DFT results

IGZO (InGaZnO4) in #160, neutral gallium-on-indium antisite (Ga_{In}), 28 atoms per supercell by PBE → computed largest energy gap near the Fermi level 1.156 eV, computed E_gap (HOMO-LUMO) 1.156 eV; vs measured: undoped InGaZnO4 (R-3m): band gap 3.5 eV (single crystal)
ordered Mg0.25Zn0.75O in #8, (010) face, 6.5 Å thick by PBE0@PBE (remark: doubtful: differences from other cells or methods may come from unequal k-meshes, smearings or other settings) → computed Eg 4.33 eV; vs measured: Mg0.25Zn0.75O (alloy, wurtzite, P63mc): band gap 3.8 eV (film, 300 K, optical absorption)
Si2N2O in Cmc21, (010) surface, 11.1 Å film by HSE06@PBE → EA 2.84 eV
NiAs-type titanium monosulfide, titanium-site molybdenum (Mo_{Ti}), 1 of 18 replaced by r2SCAN → DOS near EF (about ±0.4 eV) 0.619 states/eV per atom